## Ni2Ge (dinickel germanide) (No. 194), (11-20) surface plane, 6.0 Å film
DFT (PBEsol) results
DOS within ~0.2 eV of E_F: 0.710 states/eV per atom

## TaWS4 (No. 187), neutral F_i, 24-atom cell, from the pure elements
PET-MAD-S 1.6 (machine-learned potential) results
remark: doubtful: it includes the strain energy of another functional's geometry
E_f: -0.24 eV

## CoNiGe2 (Pmn21)
DFT (PBE) results
a-axis lattice constant: 3.390 Å
b-axis length: 5.333 Å
c: 5.957 Å
crystallographic density D_x: 8.106 g/cm^3
mean nearest-neighbour (NN) spacing: 2.341 Å
minimum nearest-neighbour distance: 2.330 Å

## AgCuIn4 (Cmme), (110) surface, 4.7 Å film
PET-OMat-S (machine-learned potential) results
E_surf: 0.48 J/m2

## InAlPSb (R3m), (11-20) surface, 6.3 Å film
DFT (PBEsol) results
E_surf: 0.49 J/m2

## Ni2TlS2 (No. 139), Fe_Ni, 1 in 10
DFT (PBEsol) results
a-axis lattice constant: 3.707 Å
c: 12.63 Å
average nearest-neighbor distance at the 4-coordinate dopant site: 2.190 Å
per-atom volume change ΔV/V_0: 0.205 %

## ZrC (zirconium carbide) (No. 194), N_C, 1 in 16
DFT (PBEsol) results
DOS within ~0.4 eV of E_F: 0.142 states/eV per atom

## ordered Ge0.5Si0.5S2 (No. 82), As_S, 1 in 20
PET-OMat-S (machine-learned potential) results
substitution energy E_sub: 1.68 eV

## rock-salt zirconium nitride (No. 225)
rVV10 results
DOS within ~0.4 eV of E_F: 0.327 states/eV per atom

## TaW2N3 (11-20) surface (No. 187), 5.8 Å film
rev-vdW-DF2 results
remark: doubtful: it includes the strain energy of another functional's geometry
E_surf: 2.41 J/m2

## ordered Ba0.5Sr0.5Zr0.5Ti0.5O3 (No. 47)
MACE-MPA-0 (machine-learned potential) results
volume: 13.9 Å³ per atom

## ordered Sb2Se1.5Te1.5 (No. 12), free-standing 2D crystal, 1 layer
HSE06@PBE results
calculated energy band gap: 1.01 eV
observed: bulk Sb2Se1.5Te1.5 (alloy): optical gap = 0.09 eV (optical properties)

## ordered AlP0.6Sb0.4 (11-20) surface (No. 160), 8.2 Å film
optB88-vdW results
remark: doubtful: it includes the strain energy of another functional's geometry
E_surf: 0.77 J/m2

## Ni6CuIn2Au3 (Pmm2)
DFT (PBEsol) results
crystallographic density D_x: 11.12 g/cm^3
mean nearest-neighbour (NN) spacing: 2.478 Å
a-axis lattice constant: 4.255 Å
b-axis length: 4.994 Å
c: 8.686 Å
average bond length from In to its 6 closest atoms: 2.553 Å

## Al2O3 (R3m), (11-20) surface, 6.0 Å film
HSE06@PBE results
calculated energy band gap: 5.82 eV
observed: bulk Al2O3 (α (sapphire), R-3c): band gap = 8.8 eV

## W (Im-3m)
DFT (PBEsol) results
DOS within ~0.4 eV of E_F: 0.467 states/eV per atom

## ordered PtGe0.5Si0.5 (010) surface (No. 26), 18.3 Å film
DFT (PBEsol) results
remark: doubtful: it includes the strain energy of another functional's geometry
E_surf: 2.03 J/m2

## ordered Sc0.5Al0.5N (010) surface (No. 8), 10.1 Å film
DFT (PBEsol) results
calculated lowest direct band-gap energy E_dir: 2.669 eV

## NbPdSi (001) surface (No. 62), 15.0 Å film
DFT (PBE) results
DOS within ~0.2 eV of E_F: 0.694 states/eV per atom

## 3C-aluminum nitride (110) surface, 7.8 Å film
DFT (PBEsol) results
VBM depth below vacuum: 5.53 eV
observed: AlN (P63mc): ionisation energy = 9.5 eV (air-exposed epitaxial film, unchanged after sputter and anneal, synchrotron ARUPS)

## Ca6AuMg (No. 12)
SevenNet-l3i5 (machine-learned potential) results
heat of formation: -0.17 eV atom⁻¹

## α-NaS (P-62m), Cl substituting for S (site 2 of 2), 16.7% Cl
DFT (PBEsol) results
remark: doubtful
total magnetic moment per cell: 0.200 μB
largest local magnetic moment (spin contribution): 0.091 μB

## CuO (cupric oxide) (No. 186)
DFT (PBEsol) results
a-axis lattice constant: 3.083 Å
c: 5.352 Å
crystallographic density D_x: 5.997 g/cm^3
mean nearest-neighbour (NN) spacing: 1.898 Å
minimum nearest-neighbour distance: 1.898 Å
observed: CuO (tenorite, C2/c): density = 6.4 g/cm³

## wurtzite ZnO (P63mc), (10-10) surface, 11.2 Å film
PW91 results
VBM depth below vacuum: 5.94 eV
observed: ionisation energy = 8 eV ((10-10) face)